Calculated properties

In2Te5(II) by rVV10 => lattice parameter a 16.76 Å, b lattice parameter 4.421 Å, c 41.30 Å, ρ_calc 5.740 g/cm^3, avg. NN distance rNN 2.873 Å, β (conventional cell) 100.1 ° [observed: a = 16.375, b = 4.33, c = 40.73 Å (powder XRD, on the paper's own axes)]
OsO4 in I-42m, at 4 GPa by HSE06+D3 => lattice parameter a 4.227 Å, c 7.821 Å, ρ_calc 6.043 g/cm^3, avg. NN distance rNN 1.698 Å, smallest first-neighbour distance of oxygen 1.698 Å, first-shell O bond distance (max.) 1.698 Å [observed: OsO4 (monoclinic, C2/c) at ambient pressure: density 4.906 g/cm³ (295 K)]
TaZn7 in Fm-3m, +3% uniaxial strain along [111] by r2SCAN => lattice parameter a 7.838 Å, ρ_calc 8.817 g/cm^3, avg. NN distance rNN 2.737 Å, smallest first-neighbour distance of tantalum 2.737 Å, first-shell Ta bond distance (max.) 2.805 Å, mean ε_trans -0.705 %
C28H14Cl2N4 in P-1 by r2SCAN+D3(BJ) => lattice parameter a 7.215 Å, b lattice parameter 7.984 Å, c 9.737 Å, ρ_calc 1.555 g/cm^3, avg. NN distance rNN 1.201 Å, smallest first-neighbour distance of nitrogen 1.169 Å
Ga4NP2Sb in Pmm2 by r2SCAN => lattice parameter a 3.787 Å, b lattice parameter 3.840 Å, c 10.76 Å, ρ_calc 5.058 g/cm^3, avg. NN distance rNN 2.283 Å
AuAg2Sb4 in C2/m, (001) in-plane biaxial strain of -0.5% by r2SCAN => lattice parameter a 7.773 Å, b lattice parameter 4.534 Å, c 10.20 Å, ρ_calc 8.538 g/cm^3, avg. NN distance rNN 2.848 Å, smallest first-neighbour distance of gold 2.818 Å
Sb4O2S2TeSe in P1 by r2SCAN+D3(BJ) => lattice parameter a 4.094 Å, b lattice parameter 6.108 Å, c 10.37 Å, ρ_calc 5.521 g/cm^3, avg. NN distance rNN 2.331 Å
Si5C2Sn3 in Cm, +1% uniaxial strain parallel to [010] by r2SCAN => lattice parameter a 13.69 Å, b lattice parameter 3.345 Å, c 10.00 Å, ρ_calc 4.588 g/cm^3, avg. NN distance rNN 2.148 Å
C2H3N in Cmc21, at 3 GPa by HSE06+D3 => lattice parameter a 5.578 Å, b lattice parameter 4.950 Å, c 7.319 Å, ρ_calc 1.349 g/cm^3, avg. NN distance rNN 1.110 Å
Ni3Ti5 in P4/mmm, (001) in-plane biaxial strain of +2.4% by r2SCAN => lattice parameter a 3.047 Å, c 12.41 Å, ρ_calc 5.985 g/cm^3, avg. NN distance rNN 2.609 Å, smallest first-neighbour distance of titanium 2.563 Å, first-shell Ti bond distance (max.) 3.262 Å
C16H11BrO in P2_1/c by HSE06+D3 => lattice parameter a 9.143 Å, c 17.61 Å, ρ_calc 1.615 g/cm^3, avg. NN distance rNN 1.176 Å, β (conventional cell) 110.8 °, smallest first-neighbour distance of hydrogen 1.081 Å
TiW2Se6 in P-6m2 by r2SCAN+rVV10 => lattice parameter a 3.354 Å, c 20.16 Å, ρ_calc 7.522 g/cm^3, avg. NN distance rNN 2.538 Å
SnSi7C3Ge5 in R3m by r2SCAN => lattice parameter a 3.678 Å, c 72.74 Å, ρ_calc 4.178 g/cm^3, avg. NN distance rNN 2.138 Å, smallest first-neighbour distance of silicon 1.889 Å, first-shell Si bond distance (max.) 2.376 Å
N2O in Pnma, at 6 GPa by HSE06+D3 => lattice parameter a 5.482 Å, b lattice parameter 5.043 Å, c 5.034 Å, ρ_calc 2.100 g/cm^3, avg. NN distance rNN 1.142 Å, smallest first-neighbour distance of oxygen 1.184 Å [observed: N2O (solid, Pa-3) at ambient pressure: density 1.605 g/cm³ (78 K)]
IrNa2F6 in P-31m, (0001) in-plane biaxial strain of +0.5% by HSE06 => lattice parameter a 5.506 Å, c 4.667 Å, ρ_calc 4.772 g/cm^3, avg. NN distance rNN 2.024 Å, smallest first-neighbour distance of fluorine 1.939 Å, first-shell F bond distance (max.) 1.939 Å
Fe2Ta4B in Fd-3m by PBE => lattice parameter a 11.78 Å
FeRh4AuGa2 in P4/mmm, +1.5% biaxial strain in the (001) plane by PBEsol => lattice parameter a 4.117 Å, c 6.542 Å, ρ_calc 12.04 g/cm^3, avg. NN distance rNN 2.593 Å, smallest first-neighbour distance of gold 2.706 Å, first-shell Au bond distance (max.) 2.911 Å
InSe in I4/mmm by PBEsol => lattice parameter a 4.132 Å, c 11.37 Å, ρ_calc 6.627 g/cm^3, avg. NN distance rNN 2.655 Å [observed: InSe (phase not stated): density 5.55 g/cm³]
LaAg7O12 in Im-3 by r2SCAN => lattice parameter a 7.863 Å, ρ_calc 7.418 g/cm^3, avg. NN distance rNN 2.086 Å
AuSr2AsO6 in C2/m, (010) in-plane biaxial strain of -0.75% by HSE06 => lattice parameter a 10.57 Å, b lattice parameter 5.303 Å, c 5.015 Å, ρ_calc 6.913 g/cm^3, avg. NN distance rNN 1.976 Å, smallest first-neighbour distance of arsenic 1.767 Å
Mo4W3 in Fmm2, at 4 GPa by r2SCAN => lattice parameter a 3.148 Å, b lattice parameter 4.457 Å, c 31.15 Å, ρ_calc 14.21 g/cm^3, avg. NN distance rNN 2.723 Å, smallest first-neighbour distance of molybdenum 2.715 Å
Cu2Gd in Imma by PBEsol => lattice parameter a 4.279 Å, b lattice parameter 6.755 Å, c 7.210 Å, ρ_calc 9.062 g/cm^3, avg. NN distance rNN 2.621 Å, smallest first-neighbour distance of copper 2.466 Å [observed: a = 4.32, b = 6.858, c = 7.33 Å (orthorhombic, distorted AlB2-type, diffraction, on the paper's own axes)]
WRuO5 in Amm2, (100) in-plane biaxial strain of +0.75% by r2SCAN => lattice parameter a 3.733 Å, b lattice parameter 3.949 Å, c 12.45 Å, ρ_calc 6.604 g/cm^3, avg. NN distance rNN 1.888 Å, smallest first-neighbour distance of ruthenium 1.867 Å
HgCd3S2Te2 in R3m by r2SCAN => lattice parameter a 4.398 Å, c 43.24 Å, ρ_calc 5.895 g/cm^3, avg. NN distance rNN 2.627 Å
C4Cl4S3 in P-1, at 3 GPa by r2SCAN+D3(BJ) => lattice parameter a 7.072 Å, b lattice parameter 7.493 Å, c 8.401 Å, ρ_calc 2.434 g/cm^3, avg. NN distance rNN 1.651 Å, smallest first-neighbour distance of chlorine 1.685 Å
CdAg2GeSe3Te in Cm by r2SCAN => lattice parameter a 8.579 Å, b lattice parameter 8.427 Å, c 7.441 Å, ρ_calc 5.720 g/cm^3, avg. NN distance rNN 2.515 Å, β (conventional cell) 124.3 °
LiCd2GaS4 in I-4, +1.5% biaxial strain in the (001) plane by HSE06 => lattice parameter a 5.728 Å, c 11.13 Å, ρ_calc 3.910 g/cm^3, avg. NN distance rNN 2.379 Å, smallest first-neighbour distance of sulfur 2.296 Å, first-shell S bond distance (max.) 2.574 Å
TaNiPt in C2/m, at 6 GPa by r2SCAN => lattice parameter a 4.662 Å, b lattice parameter 8.185 Å, c 9.065 Å, ρ_calc 16.69 g/cm^3, avg. NN distance rNN 2.567 Å, smallest first-neighbour distance of tantalum 2.490 Å
C3H12InN in R3m by rVV10 (remark: doubtful) => lattice parameter a 8.891 Å, c 7.709 Å
Sn3Ge12Pb in P3m1, -0.5% uniaxial strain along [11-20] by r2SCAN => lattice parameter a 4.189 Å, c 27.56 Å, ρ_calc 5.710 g/cm^3, avg. NN distance rNN 2.524 Å, smallest first-neighbour distance of lead 2.646 Å, first-shell Pb bond distance (max.) 2.701 Å
WSr2O4 in I4/mmm, (100) in-plane biaxial strain of +1% by r2SCAN => lattice parameter a 3.918 Å, c 13.07 Å, ρ_calc 7.002 g/cm^3, avg. NN distance rNN 2.149 Å, smallest first-neighbour distance of tungsten 1.959 Å, first-shell W bond distance (max.) 2.124 Å
hexagonal Mn5Ge3 in P6_3/mcm, (0001) in-plane biaxial strain of +2.4% by PBEsol => lattice parameter a 7.191 Å, c 4.849 Å, ρ_calc 7.532 g/cm^3, avg. NN distance rNN 2.458 Å, smallest first-neighbour distance of manganese 2.425 Å, first-shell Mn bond distance (max.) 3.067 Å [observed: unstrained Mn5Ge3 (P63/mcm): a = 7.17, c = 5.04 Å (polycrystal)]